Calculated properties

| Crystal | Symmetry | Case | experiment | Functional | Remark | Result |
|---|---|---|---|---|---|---|
| Cd4Zn2Al | I4/mmm | - | - | MACE-MPA-0 (machine-learned potential) | doubtful: it relaxed to a cell whose proportions differ from the given one's by over 8% | C44 5.83 GPa; νH 0.438; vL (polycrystal) 2.723 km/s; shear sound speed (polycrystalline) 0.904 km/s; Debye temperature from elastic constants 110.2 K |
| Sr2ZnO2Br2 | C2/m | - | - | B3LYP+SOC | - | calculated Eg^dir 5.460 eV |
| scheelite-type yttrium orthovanadate | - | biaxially strained by -3% in the (100) plane, cell otherwise fixed | unstrained YVO4 (tetragonal, I41/amd): refractive index 2.1 (single crystal, average index) | GGA-PBEsol | - | lowest Γ-point phonon frequency excluding acoustic modes (imaginary reported as negative) 152.2 1/cm; one-third of the trace of the high-frequency dielectric tensor 5.248; polarization-averaged long-wavelength refractive index 2.291 |
| SrZrCo2 | P4/mmm | - | - | HSE | doubtful | lowest Γ-point phonon frequency excluding acoustic modes (imaginary reported as negative) 81.64 1/cm |
| orthorhombic Ti2NbAl5 | Pmm2 | - | - | HSE | - | B0 127 GPa |
| trigonal Y2ZnAl3 | P3m1 | - | - | HSE | doubtful: it includes the strain energy of another functional's geometry | E_form -0.56 eV/atom |
| trigonal SrMoF6 | P312 | under biaxial strain of +1.6% in the (11-20) plane | - | r²SCAN | doubtful: the cells may differ in a second way, such as a distortion that only some of them made, so their differences needn't come from the stated change; without LO-TO splitting | maximum zone-center phonon frequency (no LO-TO splitting) 615 1/cm |
| trigonal BaSr2CaTa2O9 | P-3m1 | - | - | GGA-PBEsol | doubtful: the cell and its end members may not have kept one structure | energy of mixing ΔE_mix (reference states: Ba3CaTa2O9 and Sr3CaTa2O9, both in space group P-3m1) 8.276 meV per atom |
| rhombohedral K3RbBeP2 | R3m | - | - | DFT-LDA | doubtful | direction-averaged hole mass mh (harmonic mean) 2.325 m_e |
| HfTaV4 | F-43m | - | - | HSE | - | volume per atom 15.3 A^3/atom |
| tetragonal CaMg2Cu2 | I4/mmm | - | - | MS2 | doubtful: it includes the strain energy of another functional's geometry | E_form -0.03 eV/atom |
| rhombohedral RbBa2TlI6 | R3 | - | - | PET-MAD-S 1.6 (machine-learned potential) | - | volume per atom 53.7 A^3/atom |
| Ag8Al | I4/mmm | - | - | EAM (force field) | - | volume per atom 17.0 A^3/atom |
| Ba4GeP | P4/mmm | +5.4% shear strain between [110] and [001] | - | GGA-PBEsol | - | DOS within ~0.2 eV of EF 0.735 states/eV per atom; energy difference ΔE with respect to the unstrained lattice 1.953 meV per atom; shear stress component 0.321 GPa |
| β-As2Te3 | R-3m | +0.8% biaxial strain in the (0001) plane | unstrained As2Te3 (R-3m): highest zone-centre phonon 198.3 cm⁻¹ (powder, 295 K, Raman scattering) | PET-OMAD-S+D3(BJ) (machine-learned potential) | without LO-TO splitting | maximum zone-center phonon frequency (no LO-TO splitting) 191 1/cm |
| tetragonal TaIrPtNi | I-4m2 | - | - | optB86b-vdW | - | volume per atom 14.4 A^3/atom |
| tetragonal Na2HgO2 | I4/mmm | -1.5% [100] uniaxial strain | - | GW (G0W0 from PBE) | - | calculated Eg^dir 3.434 eV |
| orthorhombic PbSn3Te2Se2 | Cmmm | - | - | SG4 | - | volume per atom 29.0 A^3/atom |
| hexagonal yttrium dialuminide | P63/mmc | - | - | GGA-PBEsol | - | bulk resistivity at room temperature 28.8 μΩ-cm |
| monoclinic bromine | P21/c | - | - | DFT-LDA | - | lowest Γ-point phonon frequency excluding acoustic modes (imaginary reported as negative) -41.44 1/cm |
| Mg2ZnAl6 | C2/m | - | - | optPBE-vdW | - | DOS within ~0.2 eV of EF 0.351 states/eV per atom |
| rhombohedral Sb2ScAlO6 | R3m | strained +1.5% in shear between [1-100] and [0001] | - | r²SCAN | - | calculated electronic band gap 3.68 eV |
| monoclinic ZrSc3Ag4Ga4 | C2/m | - | - | r²SCAN | - | DOS within ~0.4 eV of EF 0.621 states/eV per atom; highest Γ-point phonon frequency of the simulation cell 249.5 1/cm; energy of mixing ΔE_mix (reference states: ScAgGa and ZrAgGa, both in space group P63/mmc) 1.710 meV per atom |
| rhombohedral MgCd3S4 | R3m | under biaxial strain of -1.5% in the (10-10) plane | - | r²SCAN | without LO-TO splitting | maximum zone-center phonon frequency (no LO-TO splitting) 374 1/cm |